Crystal, Space group, Case, experiment, Functional, Remark, Volume [Å³ per atom]
LaIn3, Pm-3m, -, -, PBEsol, -, 26
ordered Hf0.5Zr0.5NiSn, No. 160, biaxially strained by +4.5% in the (11-20) plane, -, MACE-MPA-0 (machine-learned potential), -, 20
Hf5NbN6, P-3m1, +0.5% biaxial strain in the (0001) plane, -, PET-OMAD-S (machine-learned potential), -, 11
BC2N, No. 17, +2% uniaxial strain parallel to [001], -, LDA, -, 6
tetragonal gamma-LiAlO2, -, biaxially strained by +1% in the (001) plane, unstrained LiAlO2 (P41212): volume = 10.52 Å³/atom (diffraction), rigid-ion Morse (force field), -, 10
ZnGa2O4 spinel, -, -, -, PBEsol, -, 10
Ti2RuFeO6, No. 146, under an applied pressure of 1.5 GPa, -, PBEsol, -, 10
cubic LaAlO3, -, -, volume = 11.11 Å³/atom (diffraction), LDA, -, 11
2H-Ge, -, -, "Ge (Fd-3m): volume = 22.64 Å³/atom (298 K, diffraction)", r2SCAN, -, 23
W3MoO12, Pmm2, -, -, r2SCAN, -, 14
CdSiS2, No. 187, -, -, rev-vdW-DF2, -, 22
AlB7P8, No. 187, -, -, GFN1-xTB (tight binding), -, 17
BeCd2Te3, No. 156, -, -, PBE+D3, -, 30
Ti2WSi2Ge4, No. 5, +0.8% uniaxial strain parallel to [010], -, MACE-MPA-0 (machine-learned potential), -, 15
Ba2TiVO6, No. 15, -, -, PBE+U, -, 13
NbMoCN, No. 25, -, -, PBE, -, 11
Sc3Ga2AlN6, Cm, -, -, PBE, -, 13
zinc-blende CdTe, F-43m, +1% biaxial strain in the (110) plane, unstrained CdTe (F-43m): volume = 34.01 Å³/atom (diffraction), PBE, -, 37
Pt3PdGe4, No. 6, -2% uniaxial strain parallel to [010], -, r2SCAN, -, 16
TaGaF5, No. 71, -, -, LDA, doubtful: it relaxed to a cell whose proportions differ from the given one's by over 8%, 17
ordered Hf0.25Ti0.75O2, No. 71, -0.75% uniaxial strain parallel to [010], -, PET-OMAD-S (machine-learned potential), -, 11
Ti4FeS8, F-43m, -, Ti4FeS8 (C2/m): volume = 17.82 Å³/atom (diffraction), PBEsol, -, 18
Mn2Fe3Co3, No. 25, -, -, MEAM (force field), -, 12
Zr3N2O3, Cmc21, -, -, MACE-MPA-0 (machine-learned potential), -, 15
ordered ZnSi0.5Ge0.5P2, No. 7, biaxially strained by +1.2% in the (010) plane, -, PET-OMat-S+D3(BJ) (machine-learned potential), -, 20
Cr2MnSb3, No. 164, -, -, PBEsol, -, 19
SrGa2As2, No. 14, biaxially strained by -2% in the (001) plane, -, MACE-MPA-0 (machine-learned potential), -, 24
GaAl5P6, Cm, +3% biaxial strain in the (100) plane, -, GFN1-xTB (tight binding), -, 22
Gd2Au2GaP, P-6m2, -, -, PBEsol, -, 21
fcc Ag, -, -, "volume = 17.05 Å³/atom (293 K, diffraction)", revPBE+D3(BJ), -, 17
delta-MoN, No. 186, -, volume = 10.01 Å³/atom (diffraction), PBE, -, 10
ordered Cd0.5Zn0.5Te, No. 115, -1% uniaxial strain parallel to [100], -, PBE, -, 33